Computed values

Crystal	Symmetry	Case	Theory	Volume per atom [A^3/atom]	measured
CuTi<sub>3</sub>N	P6<sub>3</sub>/mmc	-	PET-OMat-S (machine-learned potential)	13.5	-
Zn<sub>2</sub>RuCa	P4/mmm	-	HSE12+SOC	17.4	-
AgPdGa	P-6m2	-	PBEsol	15.5	-
antifluorite sodium selenide	-	-	WC	26.3	volume 26.31 Å³/atom (diffraction)
Mo<sub>2</sub>WTaC<sub>4</sub>	P2/m	-	HSE06	10.4	-
TaNb2Mn3	P4/mmm	-	PBEsol	13.9	-
AlCdAsSe	R3m	biaxial ε<sub>∥</sub> = -1%, (0001) plane	PET-OMat-S (machine-learned potential)	25.9	-
CuAuK<sub>2</sub>S<sub>2</sub>	C2/m	-	r2SCAN+D3(BJ)	27.7	-
SrO (strontium oxide)	P6<sub>3</sub>/mmc	-	r2SCAN	20.3	SrO (Fm-3m): volume 17.19 Å³/atom (298 K, diffraction)
CsF<sub>2</sub>	I4/mmm	-	HISS	21.2	-
SrPbSn2O6	R3	-	PBEsol	15.0	-
CuNiSr<sub>2</sub>P<sub>2</sub>	Amm2	-	GAM	20.7	-
Hf<sub>2</sub>MgB<sub>6</sub>	P6/mmm	-	LDA	9.4	-
C2Ge7Si3	P3m1	-	GFN1-xTB (tight binding)	19.7	-
H<sub>2</sub>SeCl	P1	pressure: 4 GPa	optB86b-vdW	15.0	-
ordered Ti<sub>2</sub>Se<sub>0.5</sub>S<sub>0.5</sub>	P-6m2	-	r2SCAN	16.8	-